Calculated properties

hexagonal TiSiC₂ in P6₃mc, hexagonal by PBEsol (remark: without LO-TO splitting) -> highest phonon wavenumber at q = 0 (without LO–TO splitting) 791 1/cm
monoclinic ZrTiSn₂S₈ in P2/m, monoclinic, (001) in-plane biaxial strain of -0.8% by PBE+D3(BJ) -> atomic volume 21.2 A^3/atom
monoclinic BiVS₄ in P2/m, monoclinic, under uniaxial strain of +1.5% in the [010] direction by PBE+D3(BJ) -> largest local spin magnetic moment μ_spin 0.270 μ_B, ΔE vs. the undeformed cell 1.245 meV/atom, applied uniaxial stress (σ > 0 for tension) 1.419 GPa
monoclinic ordered Ge₀.₇₅Sn₀.₂₅ in C2/m, monoclinic by GFN1-xTB (tight binding) -> atomic volume 26.0 A^3/atom
tetragonal ordered InP₀.₈As₀.₂ in I-4, tetragonal, at a pressure of 6 GPa by PBE+D3 -> atomic volume 24.4 A^3/atom
layered hexagonal aluminum nitride in P6₃/mmc, hexagonal by r2SCAN -> calculated min. direct gap 4.088 eV [measured: AlN (F-43m): smallest direct gap 5.93 eV (film, spectroscopic ellipsometry)]
wurtzite indium arsenide in P6₃mc, hexagonal by PBE -> bulk elastic modulus 50 GPa [measured: InAs (F-43m): bulk modulus 58.4 GPa]
monoclinic TaNSe in P2₁/c, monoclinic by r2SCAN -> density of states N(E) averaged over approximately EF ± 0.4 eV 0.111 states/eV per atom